At the PBEsol level, NbAlSr2O6 in I4/m (+1.2% uniaxial strain parallel to [110]) shows a low-frequency dielectric constant of 29. As measured, unstrained NbAlSr2O6 (Fm-3m) has a static permittivity of 18.7 (polycrystal, 90 K, capacitance bridge).
At the vdW-DF-cx level, phi-AgIn2 in I4/mcm shows a volume per atom of 22 Å3/atom. As measured, it has a volume of 22.17 Å³/atom (diffraction).
At the LDA level, Cs4PdPtH4 in Cmmm shows a volume per atom of 23 Å3/atom.
According to r²SCAN, AlGaAg2O4 in Pnnm (remark: without LO-TO splitting) has a maximum zone-center phonon frequency (no LO-TO splitting) of 732 cm^-1.
At the PBEsol level, ZnIn3Ca in I4mm shows a D(E) averaged from about 0.2 eV below to about 0.2 eV above EF of 0.227 states/eV per atom, a direction-averaged Drude plasma frequency of 4.842 eV, a basal-plane Drude plasma energy ħω_p of 5.592 eV, an unscreened plasma frequency along c of 2.789 eV, an orientation-averaged ρλ product of 22.03 10⁻¹⁶ Ω m² and a basal-plane ρλ of 16.98 10⁻¹⁶ Ω m².
According to HISS, Al3Ga2Hf in P-4m2 has a minimum optical phonon frequency ω_min at the Γ point (imaginary modes negative) of 94.24 cm^-1.
At the r2SCAN+SOC level, CdZnSr4 in Cmmm shows a D(E) averaged from about 0.4 eV below to about 0.4 eV above EF of 0.852 states/eV per atom.
According to optB86b-vdW, AuK2Br2Cl2 in Cmmm (ε_biax = -1.5% in the (001) plane) has a volume per atom of 30 Å3/atom.
At the HSE06 level, GaB4As3PSb in P1 (-0.8% uniaxial strain along [100]) shows a calculated band-gap energy of 1.5 eV.
According to PBEsol, Nb2Ta3CN4 in P3m1 has a ρ(300 K) of 22 μΩ-cm.
At the r2SCAN+D3(BJ) level, Mo3WSe4Te4 in P3m1 ([1-100], [11-20] shear strain component = +2.25%) shows a mean NN distance of 2.616 Å, a smallest first-neighbour distance of selenium of 2.540 Å and a longest center-to-vertex distance in the Se coordination polyhedron of 2.563 Å.
According to HISS, ZnAg2CdBa in F222 has a volume per atom of 26 Å3/atom.
According to PBEsol+DMFT, Fe6BSiGe in P-6 has a highest long-lived on-site d-electron moment in the paramagnetic (PM) phase of 1.617 Bohr magnetons and a maximum equal-time d-shell moment of 2.191 Bohr magnetons.
At the PET-OMAD-S (machine-learned potential) level, Al3InN2Sb2 in R3m shows a c11 of 53.14 GPa, a c12 of 74.53 GPa, a c13 of 61.07 GPa, a c33 of 148.1 GPa and a c44 of 10.64 GPa.
At the HSE06 level, GeSi3 in P-4m2 (P = 2 GPa) shows a calculated smallest valence-to-conduction band gap at the same k-point of 1.215 eV.
At the AM05 level, Y2AuGe in Amm2 (remark: doubtful: it includes the strain energy of another functional's geometry) shows an enthalpy of formation of -0.9 eV per atom.